Task: estimate the r²SCAN result for NiCo2Ti5C5 (P4/mmm, no. 123).
Answer: volume 10.6 Å³/atom

Q: What does r²SCAN+rVV10 give for Bi2ZnO4 (Cc)?
A: The formation energy is -1.36 eV/atom.

Q: What does r²SCAN+rVV10 give for AcSbS3 (Pnma, no. 62) (without spin polarization)?
A: The density is 6.03 g/cm³ and the cohesive energy is 4.62 eV/atom.

Task: estimate the r²SCAN+rVV10 result for AgMg3Sb3 (P3m1, no. 156).
Answer: formation energy -0.31 eV/atom

Q: What does r²SCAN+rVV10 give for Al4Fe2Zn3Te12 (I-42m, no. 121)?
A: The bulk modulus is 37 GPa.

Task: estimate the r²SCAN result for TcRe2O6 (P-31m, no. 162).
Answer: density 9.90 g/cm³ and cohesive energy 5.89 eV/atom

Q: What does r²SCAN+DMFT at 600 K with a fixed double counting give for MnS2 (Pa-3) (double counting: fixed, bands: r2scan, kelvin: 600)?
A: The magnetic ions' share of the states at the poorer edge of the gap by DMFT, taken as 0 if there is no gap or a wide band sets it is 0.00 %.

Q: What does r²SCAN give for Co4Mn2SbAs (P4/mmm, no. 123)?
A: The shear modulus is 86 GPa and the Young's modulus is 224 GPa.

Task: estimate the r²SCAN result for GeIrO4 (P-421m, no. 113).
Answer: magnetic moment 0.00 μB/atom

Q: What does r²SCAN give for K3DyF6 (R3m) (remark: 4f moments left out)?
A: The magnetic moment is 0.00 μB/atom.

Task: estimate the r²SCAN result for Al (Fd-3m, no. 227).
Answer: theoretical band gap 0.00 eV
In the lab, Al (phase not stated) shows a band gap of 0 eV (a metal, no gap).

Task: estimate the r²SCAN+rVV10 result for Hg2Ru2O7 (Fd-3m).
Answer: gain of the lowest order found, collinear or not, over the try's own 0.0 meV per magnetic atom, gain of a non-collinear order with the crystal held 0.0 meV per magnetic atom, gain of a non-collinear order over the lowest collinear one 0.0 meV per magnetic atom, gain of a non-coplanar order over the lowest flat or collinear one 0.0 meV per magnetic atom, lead of the lowest order, collinear or not, over parallel spins 121 meV per magnetic atom and magnetisation with spins free to turn 0.00 T

Q: What does r²SCAN+rVV10 give for chalcopyrite SnZnSb2?
A: The volume is 31.1 Å³/atom.

Task: estimate the r²SCAN+U result for AcTiO3 (Pnma).
Answer: volume 13.2 Å³/atom

Q: What does MS2 give for MoNb2HfS2 (P4mm, no. 99)?
A: The volume is 17.5 Å³/atom.

Task: estimate the r²SCAN+rVV10 result for CuGe2Sb2 (R3, no. 146).
Answer: density 5.88 g/cm³, energy above competing phases 146 meV/atom, cohesive energy 3.42 eV/atom and states at Fermi level 0.18 per eV per atom

Q: What does r²SCAN+rVV10 give for CmPS3 (P21/c, no. 14)?
A: The density is 5.95 g/cm³, the energy above competing phases is 47 meV/atom and the cohesive energy is 4.65 eV/atom.

Q: What does HSE06 give for Fe(SCN)2 (C2/m)?
A: The theoretical band gap is 2.92 eV.
Experiment gives Fe(SCN)2 (C2/m) a band gap of 3.2 eV (powder, diffuse reflectance).

Q: What does r²SCAN give for Ta5ZrC2 (C2/m, no. 12)?
A: The magnetic moment is 0.00 μB/atom.

Q: What does r²SCAN give for AlIr6MnB (F-43m, no. 216)?
A: The volume is 13.6 Å³/atom.

Task: estimate the r²SCAN result for ZrSr2Se4 (Cm, no. 8).
Answer: theoretical band gap 0.00 eV

Task: estimate the r²SCAN result for RuPdO2 (P21/m, no. 11).
Answer: shear modulus 54 GPa and Young's modulus 148 GPa

Q: What does r²SCAN give for MnP (P63/mmc)?
A: The density is 5.06 g/cm³, the energy above competing phases is -43 meV/atom, the cohesive energy is 3.86 eV/atom and the states at Fermi level is 0.52 per eV per atom.
When MnP (Pnma) is measured, the density is 5.71 g/cm³.

Q: What does r²SCAN+rVV10 give for NiScSe (Pnma) (remark: the magnetic order is undecided)?
A: The magnetic moment is 0.07 μB/atom.

Q: What does HSE06 give for BaMnRuH6 (Cc)?
A: The theoretical least direct gap is 2.57 eV.

Q: What does r²SCAN+rVV10 give for the (01-15) surface of Mg2Al2C2S (R-3m)?
A: The ionization potential is 4.38 eV.

Q: What does r²SCAN give for Ga4Ru3Co (P4/mmm, no. 123)?
A: The shear modulus is 98 GPa and the Young's modulus is 255 GPa.

Q: What does r²SCAN give for RhBa3Se5 (P21/m, no. 11) (without spin polarization)?
A: The formation energy is -1.69 eV/atom.

Q: What does r²SCAN+U give for the (211) surface of ZnMo2O4 (Fd-3m) (remark: may be polar)?
A: The surface energy is 1.74 J/m2.

Q: What does PET-MAD, harmonic, on a structure that the potential relaxed and DFT didn't give for Ti2ZnBaN4 (Pc, no. 7)?
A: The lowest optical phonon at Γ (negative if imaginary) by a learned potential is 54 cm⁻¹, the highest phonon at Γ without the LO shift by a learned potential is 929 cm⁻¹, the lowest phonon among the waves that double the cell (negative if imaginary) by a learned potential is 32 cm⁻¹, the most imaginary phonon (negative, or 0 if there is none) by a learned potential is 0 cm⁻¹, the top of the phonon spectrum by a learned potential is 929 cm⁻¹ and the mean phonon frequency by a learned potential is 354 cm⁻¹.

Q: What does r²SCAN give for a (10-11) slab of TaCu3Se3S (R3m, no. 160)?
A: The surface energy is 0.47 J/m2.

Task: estimate the derived from G0W0 from HSE06 result for beta-Ga2O3 (C2/m).
Answer: widening of HSE06's gap by G0W0 1.23 eV